{"formula": "rhombohedral Li2TaNbO6", "sg": "R-3, No. 148", "xc": "DFT-PBEsol", "remark": "without LO-TO splitting", "ω_max(Γ) [1/cm]": 890}
{"formula": "lonsdaleite-type Sn", "case": "-1% biaxial strain in the (11-20) plane", "xc": "DFT-PBEsol", "remark": "without LO-TO splitting", "ω_max(Γ) [1/cm]": 191, "lab value": "unstrained Sn (β-Sn, I41/amd): highest zone-centre phonon 132.5 cm⁻¹ (Γ5 mode, neutron scattering)"}
{"formula": "orthorhombic MnFe2Ni3", "sg": "Pmma, No. 51", "xc": "MEAM (force field)", "remark": "without LO-TO splitting", "ω_max(Γ) [1/cm]": 279}
{"formula": "tetragonal In2NiF4", "sg": "I4/mmm, No. 139", "xc": "PET-OMat-S (machine-learned potential)", "remark": "not the ground state; without LO-TO splitting", "ω_max(Γ) [1/cm]": 416}
{"formula": "rhombohedral InS", "sg": "R3m, No. 160", "xc": "MACE-MPA-0+D3(BJ) (machine-learned potential)", "remark": "without LO-TO splitting", "ω_max(Γ) [1/cm]": 302, "lab value": "InS (Pnnm): highest zone-centre phonon 317.6 cm⁻¹ (single crystal, 300 K, Raman scattering)"}
{"formula": "MgCaCl4", "case": "2D form", "xc": "DFT-PBE", "remark": "without LO-TO splitting", "ω_max(Γ) [1/cm]": 331}
{"formula": "tetragonal AuSbS2", "sg": "P4mm, No. 99", "case": "+2.4% uniaxial strain along [110], other dimensions held", "xc": "PBE+D3(BJ)", "remark": "without LO-TO splitting", "ω_max(Γ) [1/cm]": 300}
{"formula": "orthorhombic Nb3Ta3Al2", "sg": "Pmm2, No. 25", "xc": "PET-MAD-S 1.6 (machine-learned potential)", "remark": "without LO-TO splitting", "ω_max(Γ) [1/cm]": 293}
{"formula": "TiO2", "sg": "P3221", "xc": "DFT-PBEsol", "remark": "without LO-TO splitting", "ω_max(Γ) [1/cm]": 975, "lab value": "TiO2 (rutile, P42/mnm): highest zone-centre phonon 826 cm⁻¹ (single crystal, B2g mode)"}
{"formula": "monoclinic TlAlH4", "sg": "C2/c, No. 15", "xc": "SevenNet-l3i5 (machine-learned potential)", "remark": "without LO-TO splitting", "ω_max(Γ) [1/cm]": 1652}
{"formula": "tetragonal LaMn4Ga8", "sg": "I4/mmm, No. 139", "xc": "PET-OMat-S (machine-learned potential)", "remark": "without LO-TO splitting", "ω_max(Γ) [1/cm]": 257}
{"formula": "alpha-Zr2N2S", "case": "-1.2% biaxial strain in the (11-20) plane", "xc": "DFT-PBEsol", "remark": "without LO-TO splitting", "ω_max(Γ) [1/cm]": 598}
{"formula": "tetragonal Si2GeSn", "sg": "P-4m2, No. 115", "case": "-3% uniaxial strain along [001], other dimensions held", "xc": "MACE-MPA-0 (machine-learned potential)", "remark": "without LO-TO splitting", "ω_max(Γ) [1/cm]": 332}
{"formula": "beta-Si3N4", "xc": "DFT-PBE", "remark": "without LO-TO splitting", "ω_max(Γ) [1/cm]": 1029, "lab value": "highest zone-centre phonon 1047 cm⁻¹ (Raman)"}
{"formula": "tetragonal Ti2Rh5Cu2Al5", "sg": "P4mm, No. 99", "xc": "SevenNet-l3i5 (machine-learned potential)", "remark": "without LO-TO splitting", "ω_max(Γ) [1/cm]": 366}
{"formula": "orthorhombic S2MoO9", "sg": "Cmmm, No. 65", "xc": "PET-OMat-S (machine-learned potential)", "remark": "without LO-TO splitting", "ω_max(Γ) [1/cm]": 858}
{"formula": "SnO2", "case": "2D form", "xc": "rev-vdW-DF2", "remark": "without LO-TO splitting", "ω_max(Γ) [1/cm]": 518}
{"formula": "akimotoite (MgSiO3)", "case": "+3% biaxial strain in the (0001) plane", "xc": "PW91", "remark": "without LO-TO splitting", "ω_max(Γ) [1/cm]": 733, "lab value": "unstrained MgSiO3 (R-3): highest zone-centre phonon 802 cm⁻¹ (powder, 293 K, Raman spectroscopy)"}
{"formula": "rhombohedral KBiTe2", "sg": "R-3m, No. 166", "xc": "DFT-PBE", "remark": "without LO-TO splitting", "ω_max(Γ) [1/cm]": 123}
{"formula": "rhombohedral CeHf", "sg": "R-3m, No. 166", "xc": "PET-OMat-S (machine-learned potential)", "remark": "without LO-TO splitting", "ω_max(Γ) [1/cm]": 100}
{"formula": "tetragonal NaAgCl2", "sg": "P4/mmm, No. 123", "xc": "DFT-PBEsol", "remark": "without LO-TO splitting", "ω_max(Γ) [1/cm]": 219}
{"formula": "orthorhombic GeSiO4", "sg": "Pmn2_1, No. 31", "case": "+4.5% shear strain between [001] and [100]", "xc": "DFT-PBEsol", "remark": "without LO-TO splitting", "ω_max(Γ) [1/cm]": 898}
{"formula": "trigonal B2NP", "sg": "P3m1, No. 156", "case": "+1% uniaxial strain along [1-100], other dimensions held", "xc": "GFN1-xTB (tight binding)", "remark": "without LO-TO splitting", "ω_max(Γ) [1/cm]": 929}
{"formula": "cubic TaMo", "sg": "Pm-3m, No. 221", "case": "+1.8% shear strain between [001] and [110]", "xc": "DFT-PBE", "remark": "without LO-TO splitting", "ω_max(Γ) [1/cm]": 222}
{"formula": "zinc blende GaP", "sg": "F-43m, No. 216", "case": "+2% uniaxial strain along [110]", "xc": "DFT (LDA)", "remark": "without LO-TO splitting", "ω_max(Γ) [1/cm]": 368, "lab value": "unstrained GaP (F-43m): highest zone-centre phonon 364.8 cm⁻¹ (far-infrared ellipsometry)"}
{"formula": "CaLuScTe2Se2", "sg": "P2/m", "xc": "PET-OMat-S (machine-learned potential)", "remark": "without LO-TO splitting", "ω_max(Γ) [1/cm]": 233}
{"formula": "ZrTa3Si4", "sg": "Pmmm", "xc": "PET-OMat-S (machine-learned potential)", "remark": "without LO-TO splitting", "ω_max(Γ) [1/cm]": 410}
{"formula": "orthorhombic TaWSi4", "sg": "Cmmm, No. 65", "case": "-1.5% uniaxial strain along [001]", "xc": "PET-MAD-S 1.6 (machine-learned potential)", "remark": "without LO-TO splitting", "ω_max(Γ) [1/cm]": 388}
{"formula": "trigonal MnRuCo2Si2", "sg": "P-3m1, No. 164", "xc": "PET-OMat-S (machine-learned potential)", "remark": "without LO-TO splitting", "ω_max(Γ) [1/cm]": 342}
{"formula": "orthorhombic TlCuO", "sg": "Cmcm, No. 63", "xc": "DFT-PBE", "remark": "doubtful: it relaxed to a cell whose proportions differ from the given one's by over 8%; without LO-TO splitting", "ω_max(Γ) [1/cm]": 584}
{"formula": "trigonal GeSSe", "sg": "P3m1, No. 156", "xc": "PET-OMat-S+D3(BJ) (machine-learned potential)", "remark": "without LO-TO splitting", "ω_max(Γ) [1/cm]": 347}
{"formula": "orthorhombic SnGe2SiO8", "sg": "Cmmm, No. 65", "xc": "DFT-PBEsol", "remark": "without LO-TO splitting", "ω_max(Γ) [1/cm]": 833}